{"formula": "intermetallic HfMg₂", "sg": "Fd-3m, cubic", "xc": "PBEsol", "formation energy [eV atom⁻¹]": 0.27}
{"formula": "scandium orthotantalate", "sg": "P2₁, monoclinic", "xc": "SevenNet-0+D3(BJ) (machine-learned potential)", "formation energy [eV atom⁻¹]": -3.26}
{"formula": "MoNiSiGe", "sg": "Pmm2, orthorhombic", "xc": "PBEsol", "remark": "doubtful: it includes the strain energy of another functional's geometry", "formation energy [eV atom⁻¹]": -0.21}
{"formula": "cerium yttrium cobalt boride CeYCo₆B₄", "sg": "P6/mmm, hexagonal", "xc": "PBEsol", "formation energy [eV atom⁻¹]": -0.55}
{"formula": "ordered MoS₀.₇₅Te₁.₂₅", "sg": "Cm, monoclinic", "xc": "LDA", "remark": "doubtful: it includes the strain energy of another functional's geometry", "formation energy [eV atom⁻¹]": -0.48}
{"formula": "Ge2Si", "sg": "Fm-3m", "xc": "LDA", "formation energy [eV atom⁻¹]": 0.36}
{"formula": "MgZnSn2O6", "sg": "R3", "xc": "WC", "remark": "doubtful: it includes the strain energy of another functional's geometry", "formation energy [eV atom⁻¹]": -1.88}
{"formula": "Hf4Si3Ge", "sg": "P2/m", "xc": "PBE", "formation energy [eV atom⁻¹]": -0.46}
{"formula": "HfGeO4", "sg": "Pc", "xc": "SevenNet-0+D3(BJ) (machine-learned potential)", "formation energy [eV atom⁻¹]": -2.68}
{"formula": "K₂PbGeO₄", "sg": "C2, monoclinic", "xc": "PBEsol", "formation energy [eV atom⁻¹]": -1.60}
{"formula": "ordered CaSe₀.₂₅Te₀.₇₅", "sg": "P-4m2, tetragonal", "xc": "MACE-MPA-0 (machine-learned potential)", "formation energy [eV atom⁻¹]": -1.51}
{"formula": "CuInF₂Cl₂", "sg": "P4mm, tetragonal", "xc": "PBE+D3(BJ)", "formation energy [eV atom⁻¹]": -1.29}
{"formula": "ordered SnS₁.₅Se₀.₅", "sg": "Cm, monoclinic", "case": "Cm-ordered, unlike-pair fraction 42%", "xc": "PBE+D3(BJ)", "formation energy [eV atom⁻¹]": -0.48}
{"formula": "Na₂Li₂OSe", "sg": "R-3m, rhombohedral", "xc": "PBEsol", "formation energy [eV atom⁻¹]": -1.07}
{"formula": "lanthanum iridium germanide LaIrGe₃", "sg": "I4mm, tetragonal", "xc": "r²SCAN+rVV10", "remark": "doubtful: it includes the strain energy of another functional's geometry", "formation energy [eV atom⁻¹]": -0.80}
{"formula": "4H-carborundum", "case": "P63mc before relaxation", "xc": "LDA", "remark": "doubtful: it includes the strain energy of another functional's geometry", "formation energy [eV atom⁻¹]": -0.25, "measured": "formation enthalpy -66.6 kJ/mol (4H)"}
{"formula": "intermetallic Au₁₀InBi", "sg": "C2, monoclinic", "xc": "PBE", "remark": "doubtful: it includes the strain energy of another functional's geometry", "formation energy [eV atom⁻¹]": -0.01}
{"formula": "cubic perovskite barium zirconium oxide", "case": "R3m before relaxation", "xc": "LDA", "remark": "doubtful: it includes the strain energy of another functional's geometry", "formation energy [eV atom⁻¹]": -3.82, "measured": "formation enthalpy -1780 kJ/mol (298 K, Barin's thermochemical tables)"}
{"formula": "titanium vanadium oxide Ti₃VO₈", "sg": "P-4m2, tetragonal", "xc": "PBE", "formation energy [eV atom⁻¹]": -2.87}
{"formula": "As2Se5", "sg": "Fdd2", "xc": "MS2", "remark": "doubtful: it includes the strain energy of another functional's geometry", "formation energy [eV atom⁻¹]": -0.04}
{"formula": "Al₃P₂As", "sg": "P3m1, trigonal", "xc": "PET-OMat-S (machine-learned potential)", "formation energy [eV atom⁻¹]": -0.57}
{"formula": "HfSi₃C₂Ge₂", "sg": "P3m1, trigonal", "xc": "PET-MAD-S 1.6 (machine-learned potential)", "formation energy [eV atom⁻¹]": 0.09}
{"formula": "AgAsS₂", "sg": "R-3m, rhombohedral", "xc": "revPBE+D3", "formation energy [eV atom⁻¹]": -0.18}
{"formula": "Ir₃PdGeSi₃", "sg": "Pm, monoclinic", "xc": "PBE", "remark": "doubtful: it includes the strain energy of another functional's geometry", "formation energy [eV atom⁻¹]": -0.59}
{"formula": "caesium lead fluoride", "sg": "I4/mcm, tetragonal", "xc": "PBE", "formation energy [eV atom⁻¹]": -2.53}
{"formula": "gold selenide Au₃Se₂", "sg": "P4mm, tetragonal", "xc": "PBEsol", "formation energy [eV atom⁻¹]": 0.21}
{"formula": "SiGe", "sg": "R-3m", "xc": "PET-OMAD-S (machine-learned potential)", "formation energy [eV atom⁻¹]": 0.01}
{"formula": "tin magnesium oxide SnMgO₂", "sg": "P4mm, tetragonal", "xc": "LDA", "remark": "doubtful: it includes the strain energy of another functional's geometry", "formation energy [eV atom⁻¹]": -2.07}
{"formula": "lithium bismuth titanium oxide LiBiTi₂O₆", "sg": "R3, rhombohedral", "xc": "PBEsol", "formation energy [eV atom⁻¹]": -2.54}
{"formula": "cesium calcium vanadium oxide Cs₂CaV₄O₁₂", "sg": "P4/mmm, tetragonal", "xc": "r2SCAN", "formation energy [eV atom⁻¹]": -2.71}
{"formula": "VSiC2", "sg": "P3m1", "xc": "SCAN", "remark": "doubtful: it includes the strain energy of another functional's geometry", "formation energy [eV atom⁻¹]": -0.09}
{"formula": "ruthenium platinum nickel silicide RuPt₂Ni₃Si₃", "sg": "Amm2, orthorhombic", "xc": "PBE", "remark": "doubtful: it includes the strain energy of another functional's geometry", "formation energy [eV atom⁻¹]": -0.56}